First-principles data

Q: What does r2SCAN give for hexagonal Mn<sub>2</sub>P (remark: the magnetic order is undecided)?
A: The largest atomic moment is 3.47 μB, the magnetisation is 1.29 T, the size of the spin polarisation at Fermi level is 33 % and the lead of parallel spins over the best other order is -26 meV per magnetic atom.
In experiments on it, the ordered moment is 0.84 μB (powder, for Mn, neutron diffraction).

Task: estimate the Boltzmann equation in r²SCAN result for zinc-blende GaAs.
Answer: share of the lattice thermal conductivity that is tunnelling between modes at 300 K by the Boltzmann equation in r2SCAN 0.28 %, ratio of the best direction's lattice thermal conductivity to the worst's at 300 K by the Boltzmann equation in r2SCAN 1.00, lattice thermal conductivity in its worst direction at 300 K by the Boltzmann equation in r2SCAN 44.31 W/(m K), mean width of the phonons, as a share of their frequency, at 300 K by the Boltzmann equation in r2SCAN 0.47 % and mean lattice thermal conductivity at 300 K by the Boltzmann equation in r2SCAN 44.31 W/(m K)
As measured, it has a thermal conductivity of 0.45 W/(cm K), or 45 W/(m K) (zincblende, 300 K).

Task: estimate the r²SCAN+D4 result for orthorhombic GeSe<sub>2</sub> (Ibam).
Answer: density 4.31 g/cm³ and energy above competing phases 37 meV/atom
Measurements on GeSe2 (orthorhombic) find a density of 4.345 g/cm³.

Task: estimate the r²SCAN+rVV10 result for KWO3 (Pm-3m).
Answer: net moment 0.00 μB/atom